DFT results

Q: What does PBEsol give for the Fe_Ir defect (next to 6 Sn and 3 U) in UIrSn (space group P-62m) (11.1% Fe doping)?
A: The unit cell dimension a is 7.238 angstrom, the unit-cell parameter c is 4.001 angstrom, the ⟨d⟩ from the doped site to its 9 NNs is 2.760 angstrom and the relative variation of the volume per atom is -1.131 %.

Q: What does PBEsol give for a sheet of TaWReS6?
A: The VBM depth below vacuum is 5.73 eV.

Task: estimate the HSE06 result for the Sn_Al defect (site 1 of 2) in Sc3In2Al3N8 (space group P2/m) (1 out of 6).
Answer: theoretical largest spacing between adjacent energy levels near the Fermi level 2.652 eV and theoretical energy gap between occupied and unoccupied states 0.000 eV

Task: estimate the r²SCAN result for the (100) surface of LaPt3Sb (space group I4mm) (6.2 Å film).
Answer: average DOS within approximately ±0.2 eV of the Fermi level 0.504 states/eV per atom

Task: estimate the PBEsol result for a neutral Ru-on-Rh antisite in Ru2Rh (space group P-3m1) (54-atom cell, Rh-rich).
Answer: defect formation energy -0.03 eV

Task: estimate the MS-B86bl result for the Hf_Zr defect in ZrGaAl2 (space group P4/mmm) (1 out of 8).
Answer: substitutional energy 0.42 eV

Task: estimate the r2SCAN+D3(BJ) result for a (10-10)-oriented Mg3Y3IrPt2 surface (space group P-62m) (t_film = 6.3 Å) (remark: doubtful).
Answer: average DOS within approximately ±0.2 eV of the Fermi level 0.633 states/eV per atom

Q: What does PBE0 give for RbVN2 (space group Fd-3m)?
A: The theoretical largest spacing between adjacent energy levels near the Fermi level is 1.927 eV and the theoretical energy gap between occupied and unoccupied states is 1.927 eV.

Q: What does vdW-DF-cx give for MnFe3Co2 (space group Cmmm)?
A: The total magnetic moment per atom is 2.19 μB per atom.

Q: What does r²SCAN give for a (110)-oriented Sc5ZrRh4 surface (space group P4/mmm) (t_film = 4.5 Å)?
A: The mean nearest-neighbour distance is 2.643 angstrom, the separation of the film's two opposite outermost atomic planes is 2.323 angstrom and the smallest interatomic separation is 2.577 angstrom.

Q: What does TM give for the (100) surface of RbO8 (space group C2/m) (10.5 Å film)?
A: The E_vac − EF is 4.76 eV.

Task: estimate the r²SCAN result for BaHfAs2 (space group R-3m).
Answer: unit cell dimension a 4.082 angstrom and unit-cell parameter c 22.14 angstrom

Q: What does PBEsol give for a neutral Os-on-I antisite (site 4 of 5) in La6OsI10 (space group P-1) (34-atom cell) (remark: doubtful)?
A: The theoretical largest spacing between adjacent energy levels near the Fermi level is 0.315 eV.

Q: What does PBEsol give for Sc4Ag2ZnCd (space group C2/m)?
A: The formation energy per atom is -0.32 eV/atom.

Q: What does HSE06 give for the Tl_Hg defect in cinnabar-type HgO (1 out of 12)?
A: The theoretical largest spacing between adjacent energy levels near the Fermi level is 1.423 eV and the theoretical energy gap between occupied and unoccupied states is 0.000 eV.
Measurements on undoped HgO (Pnma) find a band gap of 2.2 eV (at an unstated temperature).

Task: estimate the MACE-MPA-0 (machine-learned potential) result for a (110)-oriented AgMnBr3 surface (space group C2/m) (t_film = 11.5 Å).
Answer: E_surf 0.07 J/m2

Task: estimate the PBEsol result for a (100)-oriented SrAg2SbAs surface (space group P4/nmm) (t_film = 11.5 Å).
Answer: E_vac − EF 4.19 eV

Q: What does r²SCAN give for the (110) surface of Ti4NbCo5 (space group P4/mmm) (8.2 Å film) (remark: doubtful)?
A: The E_vac − EF is 4.18 eV.

Q: What does HISS give for a (101)-oriented tetragonal Ag2CdI4 surface (space group I-42m) (t_film = 5.7 Å) (remark: doubtful: it includes the strain energy of another functional's geometry)?
A: The E_surf is 0.08 J/m2.

Q: What does optPBE-vdW give for the Cl_Te defect (3-fold site) in a sheet of As2Te3 (16.7% Cl doping) (remark: doubtful)?
A: The total spin moment per cell is 0.500 Bohr magnetons and the largest on-site spin moment is 0.085 Bohr magnetons.

Q: What does r²SCAN give for the neutral V_Ge defect in TiPdGe (space group P-6m2) (supercell of 36 atoms)?
A: The average DOS within approximately ±0.4 eV of the Fermi level is 0.634 states/eV per atom.

Task: estimate the HISS result for the (100) surface of Y5CS5 (space group C2/m) (11.5 Å film).
Answer: average DOS within approximately ±0.2 eV of the Fermi level 0.182 states/eV per atom

Task: estimate the PBEsol result for the neutral V_Pd defect in Ba3Pd2Ag7 (space group C2/m) (supercell of 36 atoms).
Answer: average outward displacement of the defect's nearest neighbors -0.018 angstrom and maximum host-atom displacement 0.101 angstrom

Q: What does r²SCAN give for InMnTiS3 (space group Cmcm) (remark: not the ground state; doubtful)?
A: The unit cell dimension a is 3.601 angstrom, the lattice parameter b is 13.46 angstrom and the unit-cell parameter c is 9.836 angstrom.